DFT results

With Stillinger-Weber (force field), we obtain for Hg$_2$STe (space group P3m1) a volume of 29.0 Å³ per atom.

In the lab, MoN (P63mc) shows a volume of 10.01 Å³/atom (diffraction). Calculations on NiAs-type MoN (space group P6$_3$/mmc) with DFT-PBE yield a volume of 10.2 Å³ per atom.